We ran r2SCAN on hexagonal Ti2SnN (P63/mmc) and found that its magnetic moment is 0.00 Bohr magnetons per atom.
We ran r2SCAN+rVV10 on triclinic ordered CoI0.75Br2.25 (P1) (remark: the magnetic order is undecided) and found that its magnetic moment is 0.75 Bohr magnetons per atom.
When cubic CsPdAuCl6 (F-43m) is calculated with r2SCAN+rVV10, the magnetic moment is 0.00 Bohr magnetons per atom.
We ran r2SCAN+U on trigonal Li2BaMnV2O8 (P-3) (remark: the magnetic order is undecided) and found that its magnetic moment is 0.00 Bohr magnetons per atom.
When monoclinic Pd3I2O12 (C2) is calculated with r2SCAN+rVV10, the magnetic moment is 0.00 Bohr magnetons per atom.
We ran r2SCAN+U on triclinic FeB3O6 (P-1) and found that its magnetic moment is 0.00 Bohr magnetons per atom.
We ran r2SCAN+rVV10 on tetragonal Cd3Mn2Te5 (I-4m2) and found that its magnetic moment is 0.00 Bohr magnetons per atom.
When hexagonal Hf3Nb2Si3 (P63/mcm) is calculated with PBE, the magnetic moment is 0.00 Bohr magnetons per atom.
We ran rev-vdW-DF2 on orthorhombic YTeI (Pmmn) and found that its magnetic moment is 0.00 Bohr magnetons per atom.
We ran r2SCAN+rVV10 on LuYBr6 (Amm2) and found that its magnetic moment is 0.00 Bohr magnetons per atom.
When tetragonal VRuPt (I41/amd) is calculated with r2SCAN, the magnetic moment is 0.15 Bohr magnetons per atom.
When hexagonal YIrGa (P-62m) is calculated with r2SCAN, the magnetic moment is 0.00 Bohr magnetons per atom.
We ran PBE on hexagonal samarium nitride (SmN) (P63mc) (remark: 4f moments left out) and found that its magnetic moment is 0.00 Bohr magnetons per atom. Experiment gives SmN (Fm-3m) a net moment of 0.0175 μB/atom (roughly, with spin and orbital parts nearly cancelling).
When triclinic Li2Be(CO3)2 (P1) is calculated with r2SCAN, the magnetic moment is 0.00 Bohr magnetons per atom.
When Cs3Al4Rh2F21 (Cmcm) is calculated with r2SCAN+rVV10, the magnetic moment is 0.00 Bohr magnetons per atom.
We ran HSE06 on fergusonite lutetium tantalate (C2/c) and found that its magnetic moment is 0.00 Bohr magnetons per atom.
We ran r2SCAN+rVV10 on Bi2Cd2Zr3S11 (P-3m1) and found that its magnetic moment is 0.00 Bohr magnetons per atom.
When orthorhombic GdPt2Cd7 (Pmmm) is calculated with r2SCAN (remark: the magnetic order is undecided), the magnetic moment is 0.00 Bohr magnetons per atom.
When Sr3Ag2Zn4Ge6 (I4/mmm) is calculated with r2SCAN, the magnetic moment is 0.00 Bohr magnetons per atom.
When orthorhombic PtPb2 (Pnnm) is calculated with r2SCAN, the magnetic moment is 0.00 Bohr magnetons per atom.
When rutile nickel fluoride is calculated with r2SCAN+U, the magnetic moment is 0.00 Bohr magnetons per atom.
We ran r2SCAN+rVV10 on rhombohedral TlBiCdSe3 (R3m) and found that its magnetic moment is 0.00 Bohr magnetons per atom.
We ran r2SCAN+rVV10 on MnBr2 (P-1) and found that its magnetic moment is 0.00 Bohr magnetons per atom.
When cubic In2HfBr6 (Fm-3m) is calculated with r2SCAN+rVV10, the magnetic moment is 0.00 Bohr magnetons per atom.